formula & space group & system & theory & result & lab value \\
\hline
Ta4NbGe & Amm2 & - & PBEsol & volume 17 Å³/atom & - \\
In5Ti2 & P4/mbm, no. 127 & - & HSEsol & theoretical band gap 0.0 eV & band gap = 0 eV (metallic, no gap) \\
Tl5Nb2S4Cl9 & Immm, no. 71 & mercury atom occupying a thallium lattice site (HgTl) (6-fold site), site fraction 1/10 & HSE06 & theoretical widest gap near the Fermi level 2.157 eV; theoretical gap between filled and empty levels 0.000 eV & - \\
PbTe2 & I4/mcm & (100) surface, 6.9 Å film & PBEsol & surface energy 0.3 J/m2 & - \\